First-principles data

When Mo1 Pt1 Se3 Te1 (P3m1) is calculated with LDA (remark: doubtful: it includes the strain energy of another functional's geometry), the formation energy per atom is -0.18 eV/atom.

When MnGa (P213) is calculated with r²SCAN+rVV10, the magnetic moment is 1.57 μ_B/atom.

When Co1 Cu1 Ga1 Ni1 (F-43m) is calculated with PBEsol, the formation energy per atom is -0.07 eV/atom.

When β-stannous telluride is calculated with PET-OMAD-S (machine-learned potential), the cell volume per atom is 31.0 Å³ per atom. In experiments on it, the volume is 31.11 Å³/atom (diffraction).

When Co3 Fe2 Mn1 (Pmmm) is calculated with PBEsol (remark: doubtful), the cell volume per atom is 10.4 Å³ per atom.

We ran PBEsol on a sheet of SnS2 and found that its lattice parameter a is 3.644 Å, its avg. NN distance r_NN is 2.570 Å, its vertical distance between the top and bottom atoms is 2.950 Å, its shortest Sn–neighbor distance in the first coordination shell is 2.570 Å and its distance from Sn to its farthest first-shell neighbor is 2.570 Å.

We ran PBEsol on Co1 La2 Ni7 Zn2 (P-6m2) (biaxial ε_∥ = +1%, (0001) plane) and found that its lattice parameter a is 5.087 Å, its c is 7.728 Å, its mass per unit volume is 8.422 g/cm^3, its avg. NN distance r_NN is 2.498 Å, its shortest Zn–neighbor distance in the first coordination shell is 2.438 Å and its distance from Zn to its farthest first-shell neighbor is 2.454 Å.

We ran rev-vdW-DF2 on Fe1 Mn5 Sn2 (Amm2) (biaxially strained by +2.4% in the (010) plane, cell otherwise fixed) and found that its magnetic moment is 1.36 μ_B/atom.

When Ga2Al2Sb3As (C2) is calculated with LDA (remark: doubtful: it includes the strain energy of another functional's geometry), the formation energy per atom is -0.17 eV/atom.

We ran PBE on Bi1 Ge2 Sb1 Se4 Te1 (Cm) and found that its lattice parameter a is 13.27 Å, its lattice constant b is 5.853 Å, its c is 9.397 Å, its mass per unit volume is 5.759 g/cm^3, its avg. NN distance r_NN is 2.661 Å and its β angle of the conventional unit cell is 133.4 degrees.

We ran MACE-MPA-0 (machine-learned potential) on vanadium(II) oxide (Pm-3m) and found that its polycrystalline longitudinal elastic wave velocity v_l is 6.812 km/s, its polycrystalline shear wave velocity is 3.488 km/s and its θ_D from the mean sound velocity is 506.8 K. When VO (Fm-3m) is measured, the Debye temperature is 614 K.

When ordered Mg0.5Zn0.5Se (R3m) (pressurized to 0.5 GPa) is calculated with PBE0@PBE, the theoretical band gap E_g is 3.41 eV.